First-principles data

- monoclinic C10H10Br4N2Pt (C2/m, #12): HSE06+D3(BJ) E_form -0.20 eV atom⁻¹
- tetragonal Zn2InSb2 (I4/mmm, #139), under biaxial strain of +2.4% in the (110) plane, other dimensions fixed: HSE06 hybrid DFT density of states within about 0.2 eV of the Fermi energy 0.270 states/eV per atom, elastic strain energy 6.469 meV/atom, average in-plane stress (tensile positive) 1.534 GPa
- ZrO2 (P42/nmc): HSE06 hybrid DFT average volume per atom 11.2 Å^3/atom [measured: volume = 11.13 Å³/atom (diffraction)]
- BaSrAu3Pb4As (Pmm2): r2SCAN meta-GGA average volume per atom 28.7 Å^3/atom